First-principles data

CuAl (space group R-3m, no. 166), +1.2% uniaxial strain along [0001]
functional: PW91
electronic density of states near the Fermi level (within about 0.2 eV): 0.302 states/eV per atom
mean magnitude of the group velocity on the Fermi surface: 9.668 10⁵ m/s
E(ε) − E(0): 1.397 meV/atom
σ (uniaxial, tension positive): 2.652 GPa

PtRu$_5$ (space group Pmmn, no. 59), -0.75% biaxial strain in the (001) plane
functional: DFT (r2SCAN)
electronic density of states near the Fermi level (within about 0.4 eV): 0.905 states/eV per atom
E(ε) − E(0): 3.372 meV/atom
⟨σ$_∥$⟩ (tension positive): -5.080 GPa

h-boron nitride (space group P6$_3$/mmc, no. 194), +1.2% uniaxial strain along [1-100]
functional: r²SCAN+rVV10
E(ε) − E(0): 3.329 meV/atom
σ (uniaxial, tension positive): 10.34 GPa

Ag$_3$Au (space group Pmmn, no. 59), -1.2% uniaxial strain along [010]
functional: DFT-PBEsol
longest Ag bond length in the first coordination shell: 2.893 Å
average lateral strain: 0.437 %

Al$_2$Ni$_7$Ge$_2$ (space group P-6m2, no. 187)
functional: DFT-PBE
remark: doubtful: it includes the strain energy of another functional's geometry
formation energy per atom: -0.33 eV atom⁻¹

Ruddlesden-Popper distrontium titanate (space group I4/mmm, no. 139)
functional: DFT (r2SCAN)
lowest ω$_{opt}$(Γ) (< 0 if imaginary): 117.5 cm^-1

As$_3$Se$_2$S (space group P-3m1, no. 164), at 5 GPa
functional: PET-OMat-S (machine-learned potential)
average volume per atom: 19.5 A^3/atom

HfZrTiGeO8 (space group I-4)
functional: DFT-PBE
a: 4.945 Å
lattice parameter c: 10.57 Å
D$_{calc}$: 6.656 g cm⁻³
average nearest-neighbor distance ⟨d$_{NN}$⟩: 1.881 Å
min. Hf–1NN distance: 2.113 Å
longest Hf bond length in the first coordination shell: 2.303 Å

Al$_3$InP$_2$As$_2$ (space group Pmm2, no. 25)
functional: DFT-PBE
direction-averaged hole mass m$_h$ (harmonic mean): 0.250 m_e

CrAuO$_2$ (space group C2/m, no. 12)
functional: LDA (VWN)+U
calculated bandgap: 1.12 eV

β-Mg3As2 (space group P-3m1), +2% biaxial strain in the (10-10) plane
functional: DFT-PBEsol
average volume per atom: 21.5 A^3/atom
experiment: unstrained Mg3As2 (Pn-3m): volume = 22.70 Å³/atom (diffraction)

AlCuNi (space group Imm2, no. 44)
functional: WC
calculated bandgap: 0.00 eV

Ta$_2$HfVSi$_2$ (space group Amm2, no. 38), at 6 GPa
functional: DFT-PBEsol
calculated bandgap: 0.00 eV

SnCdO$_2$ (space group P4mm, no. 99)
functional: vdW-DF-cx
remark: doubtful: it relaxed to a cell whose proportions differ from the given one's by over 8%
average volume per atom: 16.4 A^3/atom

Si$_7$C (space group P-43m, no. 215), +1.6% biaxial strain in the (111) plane
functional: GFN1-xTB (tight binding)
average volume per atom: 19.3 A^3/atom

OsCdSr$_2$O$_6$ (space group Fm-3m, no. 225)
functional: DFT-PBEsol
net magnetic moment μ: 0.20 μB/atom

Al$_4$ZnMgO$_8$ (space group F-43m, no. 216)
functional: rigid-ion Morse (force field)
average volume per atom: 9.4 A^3/atom

NbTaN$_2$ (space group P-6m2, no. 187)
functional: DFT-PBE
remark: without LO-TO splitting
maximum zone-center phonon frequency (no LO-TO splitting): 597 cm^-1

In3Al2P5 (space group I-4m2)
functional: hybrid DFT (HSE06)
calculated min. direct gap: 2.067 eV
experiment: In3Al2P5 (alloy, P63mc): band gap = 2.23 eV (nanostructure, 300 K, photoluminescence)

InSc$_2$N$_3$ (space group P-3m1, no. 164), +2% biaxial strain in the (10-10) plane, other dimensions held
functional: DFT (r2SCAN)
lowest ω$_{opt}$(Γ) (< 0 if imaginary): 70.33 cm^-1
average electronic part of the relative permittivity: 8.632
orientationally averaged refractive index in the long-wavelength limit: 2.938

Au2AgSn (space group P-6m2)
functional: DFT-PBEsol
average volume per atom: 21.2 A^3/atom

InGaS2, sheet
functional: DFT-PBEsol
remark: doubtful
direction-averaged hole mass m$_h$ (harmonic mean): 3.249 m_e

Ti$_2$Zr (space group P6/mmm, no. 191), +1.5% biaxial strain in the (0001) plane, other dimensions held
functional: DFT-PBE
electronic density of states near the Fermi level (within about 0.2 eV): 1.092 states/eV per atom
mean magnitude of the group velocity on the Fermi surface: 2.362 10⁵ m/s

Hf$_5$CN$_4$ (space group R-3m, no. 166), +2% biaxial strain in the (0001) plane
functional: DFT-PBEsol
remark: doubtful
E(ε) − E(0): 14.29 meV/atom

manganese disulphide (space group Pnma, no. 62), -0.8% biaxial strain in the (001) plane
functional: DFT-PBEsol
electronic density of states near the Fermi level (within about 0.4 eV): 0.486 states/eV per atom
largest atomic spin magnetic moment: 2.041 μ_B
E(ε) − E(0): 0.988 meV/atom
⟨σ$_∥$⟩ (tension positive): -1.251 GPa
experiment: unstrained MnS2 (pyrite, Pa-3): ordered moment = 5 μB (for Mn)

AgMo (space group Cmmm, no. 65)
functional: PBEsol+SOC
electronic density of states near the Fermi level (within about 0.2 eV): 0.676 states/eV per atom

CuS (space group P42/mmc), +3% uniaxial strain along [110], other dimensions held
functional: PW91
electronic density of states near the Fermi level (within about 0.2 eV): 0.399 states/eV per atom
mean magnitude of the group velocity on the Fermi surface: 6.125 10⁵ m/s

Sb2O5 (space group Cmmm)
functional: DFT-PBEsol
DOS(E$_F$): 0.092 states/eV per atom

TiMoTe4 (space group P21/m), -3% biaxial strain in the (001) plane
functional: SCAN
electronic density of states near the Fermi level (within about 0.4 eV): 0.399 states/eV per atom

Hf$_2$PbSrO$_6$ (space group P4/mmm, no. 123), on the lattice of SrPbTi2O6
functional: optB88-vdW
remark: doubtful
average electron effective mass: 0.84 m_e

Ge$_2$Ga$_2$O$_5$ (space group P-3m1, no. 164), at 1 GPa
functional: rev-vdW-DF2
average electron effective mass: 0.96 m_e

Mo3ReS4Se4 (space group P3m1), +2% biaxial strain in the (0001) plane, other dimensions held
functional: GFN1-xTB (tight binding)
remark: doubtful: it relaxed to a cell whose proportions differ from the given one's by over 8%
electronic density of states near the Fermi level (within about 0.4 eV): 0.266 states/eV per atom
E(ε) − E(0): 7.341 meV/atom
⟨σ$_∥$⟩ (tension positive): 3.184 GPa